Computed values

DFT-PBEsol run on ScAg2 (I4/mmm) finished: lowest zone-center optical phonon frequency (negative if imaginary) = 130.0 1/cm
DFT-PBE run on V6GaSi (No. 200) finished: cell parameter a = 4.754 Å, D_calc = 6.235 g/cm³, average nearest-neighbor distance = 2.395 Å, shortest bond length from Ga to its first coordination sphere = 2.673 Å, first-shell Ga bond distance (max.) = 2.673 Å
PBEsol+D3(BJ) run on HgZn2SeTe2 (No. 119) finished: formation energy = -0.18 eV per atom
DFT-PBE run on VW3S4Se4 (P3m1) (remark: doubtful: it includes the strain energy of another functional's geometry) finished: formation energy = -0.71 eV per atom
MACE-MPA-0 (machine-learned potential) run on ZrHfN2 (P4/mmm) finished: Voigt–Reuss–Hill shear modulus = 124.4 GPa, Young's modulus (Voigt–Reuss–Hill average) = 322.9 GPa, c11 = 418.9 GPa, c12 = 224.8 GPa, c13 = 151.0 GPa, c33 = 507.9 GPa
HSE06@PBE run on Zr5SiN8 (No. 82) finished: calculated Eg = 2.55 eV
GFN1-xTB (tight binding) run on WMo3S8 (No. 44), +1% biaxial strain in the (010) plane, other dimensions held (remark: doubtful: it relaxed to a cell whose proportions differ from the given one's by over 8%) finished: electron band mass = 0.80 m₀
TPSS run on SrFe2ZrO6 (No. 123) finished: total magnetic moment per atom = 0.22 Bohr magnetons per atom
DFT-PBEsol run on Ba2ZrHfO6 (No. 225) finished: calculated lowest direct bandgap = 3.231 eV
DFT-PBE run on InSe, sheet, -1.5% biaxial strain in its plane finished: conduction band minimum below the vacuum level = 4.41 eV
EAM (force field) run on Fe5Co3 (No. 229), +1.5% biaxial strain in the (111) plane finished: E_strain = 6.137 meV atom⁻¹, average of the two in-plane principal stresses (tension taken as positive) = 5.586 GPa
revPBE+D3(BJ) run on CdZnTe2 (No. 115) finished: volume = 30.8 A^3/atom
DFT-PBEsol run on AgCrP2Se6, atomically thin sheet, +1.2% uniaxial strain in its plane, at right angles to a shortest lattice vector finished: maximum spin magnetic moment on a single atom = 2.681 μ_B, E_strain = 0.662 meV atom⁻¹, 2D uniaxial stress σ (positive in tension) = 0.571 N/m
MACE-MPA-0 (machine-learned potential) run on GaAl (No. 166), +3% biaxial strain in the (10-10) plane finished: E_strain = 6.789 meV atom⁻¹, average of the two in-plane principal stresses (tension taken as positive) = 1.954 GPa
DFT-PBEsol run on SnGe (No. 69), +2.4% shear strain between [100] and [010] finished: D(E) averaged from about 0.2 eV below to about 0.2 eV above EF = 0.382 states/eV per atom, Fermi-surface average of vF = 9.050 10⁵ m/s
PBEsol+D3 run on ZnTe, +1.2% biaxial strain in the (001) plane finished: mh* (harmonic average over directions) = 0.153 m₀ [observed: unstrained ZnTe (F-43m): hole mass 0.65 m_e (298 K)]
SCAN run on GeSi6C (No. 6) (remark: doubtful: it includes the strain energy of another functional's geometry) finished: formation energy = 0.21 eV per atom
SevenNet-0 (machine-learned potential) run on AlN, +2.4% uniaxial strain along [0001] finished: volume = 10.8 A^3/atom [observed: unstrained AlN (P63mc): volume 10.43 Å³/atom (diffraction)]
vdW-DF-cx run on KLaZr2O6 (Pmm2) (remark: doubtful) finished: electron band mass = 0.70 m₀
PBE+U run on Mn2SiMoO7 (No. 8) finished: electron band mass = 2.22 m₀
HSE06@PBE run on Ta2O5 (No. 65) finished: calculated Eg = 3.97 eV [observed: Ta2O5 (Amm2): band gap 4.0 eV (powder, diffuse reflectance)]
PET-OMat-S (machine-learned potential) run on LaNi2Ge2 (No. 139) finished: formation energy = -0.69 eV per atom
DFT-PBEsol run on Pd2TeSe3 (No. 4), -2.25% biaxial strain in the (010) plane, other dimensions held finished: D(E) averaged from about 0.4 eV below to about 0.4 eV above EF = 0.540 states/eV per atom, E_strain = 13.05 meV atom⁻¹, average of the two in-plane principal stresses (tension taken as positive) = -5.134 GPa
DFT-PBE run on Na6ZnSb2 (C2/m) finished: volume = 28.6 A^3/atom
DFT-PBEsol run on Cu2PdH2 (No. 139) finished: D(E) averaged from about 0.2 eV below to about 0.2 eV above EF = 0.233 states/eV per atom, polarization-averaged intraband plasma energy = 5.576 eV, in-plane Drude plasma frequency = 5.708 eV, Drude plasma energy ħω_p along the c axis = 5.302 eV, orientation-averaged ρλ product = 11.28 10⁻¹⁶ Ω m², product of resistivity and electron mean free path in the ab plane = 9.601 10⁻¹⁶ Ω m²
LDA (VWN) run on Mo2Re (No. 69), -1% biaxial strain in the (001) plane finished: D(E) averaged from about 0.2 eV below to about 0.2 eV above EF = 0.878 states/eV per atom, Fermi-surface average of vF = 6.616 10⁵ m/s
DFT (LDA) run on ZnSnN2 (No. 187), on the lattice of ZnGeN2 finished: D(E) averaged from about 0.2 eV below to about 0.2 eV above EF = 0.201 states/eV per atom
DFT-PBE run on GeCSi2O8 (No. 143) finished: cell parameter a = 4.811 Å, unit cell dimension c = 8.429 Å, D_calc = 2.642 g/cm³, average nearest-neighbor distance = 1.532 Å, shortest bond length from Si to its first coordination sphere = 1.610 Å, first-shell Si bond distance (max.) = 1.625 Å
DFT-PBE run on rock salt CdO (remark: without LO-TO splitting) finished: ω_max(Γ) = 234 1/cm [observed: highest zone-centre phonon 262 cm⁻¹ (rocksalt, infrared measurements)]
DFT-HSE06 run on Li2FeCoO4 (P2/m) finished: maximum spin magnetic moment on a single atom = 4.011 μ_B
DFT-r2SCAN run on defect chalcopyrite HgGa2Se4 (I-4) finished: calculated Eg = 1.38 eV [observed: band gap 1.8 eV (powder, 295 K, diffuse reflectance)]
CHGNet 0.3.0+D3(BJ) (machine-learned potential) run on CdTe, +1% biaxial strain in the (111) plane (remark: without LO-TO splitting) finished: ω_max(Γ) = 114 1/cm [observed: unstrained CdTe (F-43m): highest zone-centre phonon 141 cm⁻¹ (Raman scattering)]